{"formula": "AgCu₅Pt₂", "sg": "Cmmm, #65", "xc": "PBE", "average DOS within approximately ±0.2 eV of the Fermi level [states/eV per atom]": 0.367}
{"formula": "BiGaInP", "sg": "R3m, #160", "xc": "PET-OMat-S (machine-learned potential)", "arithmetic mean of the Voigt and Reuss shear moduli [GPa]": 23.97, "Hill Young's modulus EH [GPa]": 60.83, "single-crystal elastic constant C11 [GPa]": 83.08, "single-crystal elastic constant C12 [GPa]": 29.23, "single-crystal elastic constant C13 [GPa]": 19.82, "single-crystal elastic constant C33 [GPa]": 91.13}
{"formula": "AgBrClHg", "sg": "P3m1, #156", "xc": "PBEsol", "atomic volume [A^3/atom]": 29.9}
{"formula": "CsCl-type BeNi", "xc": "PET-MAD-S 1.6 (machine-learned potential)", "atomic volume [A^3/atom]": 8.6}
{"formula": "CoFeNiPt", "sg": "Pmmm, #47", "case": "biaxially strained by +0.75% in the (001) plane", "xc": "rVV10", "net spin moment [μ_B/atom]": 1.39, "measured": "unstrained Fe0.25Co0.25Ni0.25Pt0.25 (alloy, Fm-3m): saturation moment per atom = 1.464 μB (magnetization isotherm at 50 K)"}
{"formula": "γ-Si3N4", "sg": "Fd-3m", "xc": "PBEsol", "minimum optical phonon frequency ω_min at the Γ point (imaginary modes negative) [cm⁻¹]": 309.2, "mean high-frequency relative permittivity": 5.314, "n∞ (orientational average)": 2.305, "refractive index difference ne − no": 0.000, "measured": "Si3N4 (amorphous): electronic permittivity = 4.2, refractive index = 2 (at 1060 nm, 298 K)"}
{"formula": "AlLuN₃Y", "sg": "Imm2, #44", "case": "pressure: 4 GPa", "xc": "PBEsol", "remark": "doubtful", "electron effective mass [m_e]": 0.26}
{"formula": "ordered InAs₀.₂Sb₀.₈", "sg": "R3m, #160", "xc": "PET-OMat-S (machine-learned potential)", "incompressibility [GPa]": 40}
{"formula": "Pb7S2Se5", "sg": "Immm", "xc": "AM05", "remark": "doubtful: it includes the strain energy of another functional's geometry", "formation energy per atom [eV atom⁻¹]": -0.51}
{"formula": "CNbZr₂", "sg": "P6₃/mmc, #194", "xc": "PET-OMat-S (machine-learned potential)", "minimum optical phonon frequency ω_min at the Γ point (imaginary modes negative) [cm⁻¹]": 29.65}
{"formula": "C₂WZr", "sg": "P4/mmm, #123", "case": "lattice fixed to that of ZrTaC₂", "xc": "PBEsol", "elastic Debye temperature θD [K]": 604.1}
{"formula": "LuO₇Si₂Y", "sg": "C2, #5", "xc": "SevenNet-0 (machine-learned potential)", "remark": "without LO-TO splitting", "highest optical phonon frequency at Γ [cm⁻¹]": 1050}
{"formula": "magnesium silicon nitride", "sg": "R3m, #160", "xc": "PBE", "minimum optical phonon frequency ω_min at the Γ point (imaginary modes negative) [cm⁻¹]": 202.4}
{"formula": "HfZr2TiO8", "sg": "P-42m", "case": "at 10 GPa", "xc": "r2SCAN0", "computed energy gap [eV]": 6.25}
{"formula": "ordered In₀.₂₅Ga₀.₂₅Al₀.₅N", "sg": "P-42m, #111", "case": "biaxially strained by -0.5% in the (001) plane", "xc": "r2SCAN+D3(BJ)", "E_strain [meV/atom]": 0.526, "avg. in-plane stress (+ = tension) [GPa]": -1.262}
{"formula": "CoFe", "sg": "Amm2, #38", "case": "biaxially strained by +1.2% in the (100) plane", "xc": "PBEsol", "distance from cobalt to the furthest atom in its first coordination sphere [Å]": 2.465, "strain perpendicular to the (100) plane [%]": -0.894}